compound & symmetry & system & method & remark & result & experiment \\
\hline
HgCdO2 & C2/m & - & HSE06 & - & computed min. direct gap 1.96 eV; computed energy gap including spin-orbit interaction 1.98 eV & - \\
Mg2B2O5 & P21/c & - & an optimally tuned hybrid (PBE-based) & - & computed optimally tuned hybrid-functional separation between the lowest direct gap and the fundamental gap 0.05 eV; tuned fraction of short-range exact exchange 38.4 %; spread Ω of the Wannier function used in the optimal tuning 0.79 Å² & - \\
Zn$_{2}$AuAlS$_{4}$ & I$\bar{4}$2m & - & ensemble Monte Carlo (on r2SCAN's valleys corrected by HSE06) & - & electron drift velocity reduction from E$_{peak}$ to 2E_peak 32 %; peak electron drift velocity 1.76 10⁷ cm/s; mean electron velocity over the first 50 nm of travel (E = 100 kV/cm) 1.99 10⁷ cm/s; electron drift velocity at 100 kV/cm 1.63 10⁷ cm/s & - \\
FeCo$_{5}$ & P$\bar{3}$m1 & (10$\bar{1}$1) slab & r2SCAN & - & E$_{vac}$ − E$_{F}$ 4.34 eV & - \\
Th$_{5}$CoSb$_{3}$ & P6$_{3}$/mcm & - & r2SCAN+rVV10 & - & bulk modulus K 87 GPa & - \\
ScFe6Ge4 & R-3m & - & r2SCAN & - & bulk modulus K 140 GPa & - \\
Tm$_{6}$Ni$_{2}$Ga & Immm & - & r2SCAN & - & mass per unit volume 9.64 g/cm3; N(E$_{F}$) 0.74 per eV per atom & - \\
SrCd$_{2}$O$_{3}$ & Cmcm & - & r2SCAN & - & average volume per atom 16.8 A^3/atom & - \\
SZO (SrZrO$_{3}$) & Pnma & temperature: 600 & Boltzmann equation in the hybrid HSE06 & - & orientationally averaged κ$_{ph}$ at T = 600 K from the BTE with HSE06 force constants 2.21 W/m-K; smallest principal value of the HSE06 BTE lattice thermal conductivity tensor at 600 K 2.17 W/m-K; highest-to-lowest directional ratio of lattice thermal conductivity κ$_{l}$ at 600 K obtained by solving the BTE with HSE06 1.03; HSE06 mean relative line width of the phonon modes at 600 K from the Peierls-Boltzmann equation 7.34 %; relative coherence contribution to the lattice thermal conductivity at 600 K (BTE, HSE06) 34.30 % & - \\
sodium indium tungstate (NaInW$_{2}$O$_{8}$) & P2/c & - & r2SCAN & - & low-frequency dielectric constant 11.8 & - \\
Y$_{4}$Ga$_{2}$O & P2$_{1}$/m & (010) slab & r2SCAN & - & E$_{vac}$ − E$_{F}$ 2.41 eV & - \\
TlTi$_{3}$N & Pm$\bar{3}$m, No. 221 & - & r2SCAN, for the best-conducting or the mean polarisation & above a zero of ε1 at 0.99 eV that is too damped to count & lowest plasmon energy for the electric field along the most conductive direction or averaged over directions 12.55 eV & - \\
BaLaCuTe3 & Pnma & - & Boltzmann equation in r2SCAN & - & off-diagonal fraction κ$_{OD}$/κ$_{L}$ at room temperature (BTE, r2SCAN) 16.78 %; lattice thermal conductivity anisotropy ratio κ$_{max}$/κ$_{min}$ at room temperature (BTE, r2SCAN) 2.21; worst-direction phonon thermal conductivity k$_{ph}$ at room temperature (Boltzmann transport, r2SCAN) 0.65 W/m-K; mean phonon Γ/ω at room temperature (r2SCAN BTE) 3.93 %; orientationally averaged κ$_{lat}$ at room temperature from r2SCAN 0.964 W/m-K & - \\
ScAl$_{2}$ & I4$_{1}$/amd & - & r2SCAN & - & bulk modulus K 86 GPa & - \\
KGdO2 & R-3m & - & r2SCAN & - & maximum on-site magnetic moment 6.86 μB; saturation magnetic polarisation J$_{s}$ 0.00 T; lowest energy among non-FM spin configurations, referenced to FM -4 meV per magnetic atom & - \\
ZnAlAsS & R3m & - & HSE06 & - & computed min. direct gap 2.22 eV; mass per unit volume 3.85 g/cm3; ΔE vs. competing phases 2 meV per atom & - \\
Fe$_{6}$IrSi & P4/mmm & - & r2SCAN & - & bulk modulus K 167 GPa & - \\
CaTa4O11 & P6322 & - & HSE06 & - & computed min. direct gap 5.22 eV; computed energy gap including spin-orbit interaction 4.93 eV & band gap 4.4 eV (powder), band gap 4.5 eV (optical transmission) \\
Ag2 Hg1 S2 Sn1 Te2 (100) & C2, no. 5 & - & r2SCAN & - & surface formation energy 0.20 J/m² & - \\
Y$_{2}$NiAlGe$_{5}$ & Amm2 & - & r2SCAN & - & bulk modulus K 89 GPa & - \\
Sr$_{4}$PdO$_{6}$ & R$\bar{3}$c & - & Boltzmann equation in r2SCAN & - & off-diagonal fraction κ$_{OD}$/κ$_{L}$ at room temperature (BTE, r2SCAN) 10.41 %; lattice thermal conductivity anisotropy ratio κ$_{max}$/κ$_{min}$ at room temperature (BTE, r2SCAN) 1.29; worst-direction phonon thermal conductivity k$_{ph}$ at room temperature (Boltzmann transport, r2SCAN) 3.45 W/m-K; mean phonon Γ/ω at room temperature (r2SCAN BTE) 1.87 %; average κ$_{L}$ at room temperature (BTE, r2SCAN) 3.78 W/m-K & - \\
AgCd$_{2}$AlTe$_{4}$ & I$\bar{4}$2m & - & HSE06 & - & average volume per atom 33.0 A^3/atom & - \\
ScTi$_{2}$N & Cmmm & - & r2SCAN & - & computed E$_{gap}$ 0.00 eV & - \\
Ba$_{2}$AmTiO$_{6}$ & P4/mmm & - & r2SCAN & - & elastic shear modulus 79 GPa; modulus of elasticity in tension 201 GPa & - \\
K2MnS2 & Ibam & - & Boltzmann equation in r2SCAN+rVV10 & without scattering by spins & lattice thermal conductivity anisotropy ratio κ$_{max}$/κ$_{min}$ at room temperature (BTE, r2SCAN) 2.44; worst-direction phonon thermal conductivity k$_{ph}$ at room temperature (Boltzmann transport, r2SCAN) 1.17 W/m-K; average κ$_{lat}$ (r2SCAN+vdW, 300 K) 1.95 W/m-K & - \\
MgCd$_{2}$Te$_{3}$ & Imm2 & temperature: 300, grain: 20 & HSE06 & - & lattice thermal cond. κ$_{latt}$ ∥ c (T = 300 K, HSE06, Boltzmann eq.) 5.46 W/m-K & - \\
Be2GeSiN4 & I-4 & - & r2SCAN+rVV10 & - & average volume per atom 8.7 A^3/atom & - \\
Sc$_{2}$HfN$_{3}$ & I4/mmm & - & r2SCAN, quasi-harmonic to first order & - & mean linear thermal expansion coefficient at room temperature from r2SCAN 6.6 ppm/°C; r²SCAN mean coefficient of linear thermal expansion (CLTE) between 300 and 1000 K 8.0 ppm/°C; r2SCAN Grüneisen parameter γ at room temperature 1.66; r2SCAN thermal pressure coefficient at room temperature 4.62 MPa/K & - \\
ScSbS$_{3}$ & Pnma & temperature: 300 & Boltzmann equation in r2SCAN+rVV10 & - & average κ$_{L}$ at room temperature (BTE, r2SCAN) 2.65 W/m-K; r2SCAN phonon thermal conductivity κ$_{ph}$ in the direction of poorest heat conduction at room temperature 1.17 W/m-K; lattice thermal conductivity anisotropy ratio κ$_{max}$/κ$_{min}$ at room temperature (BTE, r2SCAN) 4.53; mean phonon Γ/ω at room temperature (r2SCAN BTE) 2.19 %; off-diagonal fraction κ$_{OD}$/κ$_{L}$ at room temperature (BTE, r2SCAN) 7.84 % & - \\
SrAs$_{2}$O$_{6}$ & P6$_{3}$/mcm & - & r2SCAN, from the elastic constants & - & longitudinal elastic wave velocity of the polycrystalline aggregate 6.50 km/s; transverse elastic wave velocity v$_{t}$ of the polycrystalline material 3.56 km/s; Debye temperature θ$_{D}$ calculated from elastic constants 500 K & - \\
rubidium copper zirconium telluride RbCuZrTe3 & P21/m, #11 & - & r2SCAN & - & average volume per atom 32.4 A^3/atom & - \\
MgFeCrO$_{4}$ & Imma & - & r2SCAN+U & - & formation enthalpy -2.35 eV/atom & - \\